DFT results

Calculations on VPb3N3 [No. 63] with PET-OMat-S (machine-learned potential) (remark: without LO-TO splitting) yield a top optical phonon of 713 cm⁻¹.
With PBEsol, we obtain for Hg2GeS4 [I-42m] a mean electron mass of 0.16 electron masses.
With HSE06+D3, we obtain for As2SO2 [C2] (+1.5% biaxial strain in the (001) plane) a theoretical smallest direct gap of 4.024 eV, a hole mass (harmonic mean over directions) of 1.087 m_e, an energy relative to the unstrained cell of 1.966 meV/atom and a mean in-plane stress, positive in tension of 1.015 GPa.
Calculations on Sc4Ir2Mg [R-3m] with PET-OMAD-S (machine-learned potential) yield a shear modulus (Hill average) of 27.45 GPa, a Young's modulus (Hill average) of 75.81 GPa, an elastic constant C11 of 138.1 GPa, an elastic constant C12 of 95.61 GPa, an elastic constant C13 of 87.20 GPa and an elastic constant C33 of 140.9 GPa.
With r2SCAN+rVV10, we obtain for V3B4 [No. 71] (+1.5% [001] uniaxial strain) a density of states within about 0.2 eV of the Fermi level of 0.390 states/eV per atom.
Calculations on PbRhTiLi [No. 216] with optB88-vdW yield a lowest optical phonon at the zone centre (negative if imaginary) of 153.5 cm⁻¹.
With PBEsol+DMFT, we obtain for Nb3Au [Pm-3n] a largest lasting moment of a d shell in the paramagnet of 0.209 μB, a largest instantaneous moment of a d shell of 1.757 μB and a mass enhancement of the quasiparticles of 1.167.
With PBEsol, we obtain for Be2Zn5Se2Te5 [R3m] a volume of 24.7 Å³ per atom.
With r2SCAN, we obtain for Ta8Sb [No. 139] a density of states within about 0.2 eV of the Fermi level of 0.896 states/eV per atom.
Calculations on Cd2TaTi3C2 [No. 156] (using the Ti3TaIn2C2 cell parameters) with PET-MAD-S 1.6 (machine-learned potential) yield a bulk modulus of 129 GPa.
With HSE06, we obtain for CoC4N2H4Br2 [No. 65] a theoretical band gap of 2.42 eV.
Calculations on Mg6Pb2Se7S [No. 8] with MACE-MPA-0 (machine-learned potential) yield an energy of formation of -1.02 eV per atom.
Calculations on CoIr2W [No. 139] (↑↑↓↓ spin order) with LDA yield a theoretical band gap of 0.00 eV.
With r2SCAN, we obtain for Al4Ni3Ru2W [No. 99] (+1% [110] uniaxial strain) a density of states within about 0.2 eV of the Fermi level of 0.594 states/eV per atom and a uniaxial stress, positive in tension of 2.475 GPa.
With CHGNet 0.3.0 (machine-learned potential), we obtain for layered perovskite strontium orthotitanate (+1.5% (001) biaxial strain) a volume of 14.2 Å³ per atom. In the lab, unstrained Sr2TiO4 (I4/mmm) shows a volume of 13.58 Å³/atom (diffraction).
With PBEsol, we obtain for WC-type molybdenum mononitride [No. 187] a bulk modulus of 379 GPa. In experiments on MoN (δ, hexagonal), the bulk modulus is 345 GPa.
Calculations on Mo2S2SeTe [No. 156] (-3% (0001) biaxial strain) with LDA yield a theoretical smallest direct gap of 1.158 eV.
With PBEsol, we obtain for AlGaN2 [P3m1] (+1.2% uniaxial strain along [0001]) a mean transverse strain of -0.226 %.
Calculations on BaGe3Te4 [No. 6] with HSE06 yield an energy of formation of -0.50 eV per atom.
Calculations on Cd3ZnS4 [No. 6] with PET-OMat-S (machine-learned potential) yield a volume of 24.6 Å³ per atom.
With PBEsol, we obtain for CoV11 [No. 71] (-2.4% [001] uniaxial strain) a volume of 12.5 Å³ per atom.
With r2SCAN, we obtain for GaPd5Zr [No. 123] (-2% [001] uniaxial strain) a volume of 16.0 Å³ per atom.
Calculations on TlGeBiI6 [P312] with HSE06 yield a theoretical band gap of 2.42 eV.
With rev-vdW-DF2, we obtain for MoTaS2Se2 [P-6m2] (+1.6% biaxial strain in the (0001) plane, other dimensions held) a theoretical band gap of 0.00 eV.
Calculations on PtYb [No. 221] with PBEsol yield a volume of 18.7 Å³ per atom. In the lab, PtYb (Pnma) shows a volume of 20.63 Å³/atom (diffraction).
Calculations on Mg4Pt2GaSn [P-6m2] with PBEsol yield a theoretical band gap of 0.00 eV.
Calculations on MnN2Se2 [No. 164] (-1.5% (0001) biaxial strain) with r2SCAN+rVV10 yield a volume of 20.9 Å³ per atom.
With r2SCAN, we obtain for CdCrO6I [No. 162] (remark: doubtful) an energy of formation of -0.94 eV per atom.
Calculations on GaCuF4 [No. 215] (P = 4 GPa) with PBEsol yield a volume of 13.7 Å³ per atom.
Calculations on wurtsalt ZrZnN2 with HSE06 yield a bulk modulus of 195 GPa.
Calculations on Ni2CrMn5Mo4 [No. 12] with r2SCAN (remark: doubtful: a missing or small moment may come from starting with too little spin, or none) yield an energy of formation of 0.16 eV per atom.
Calculations on PdSr2O3 [No. 71] with PBEsol yield an energy of formation of -2.11 eV per atom.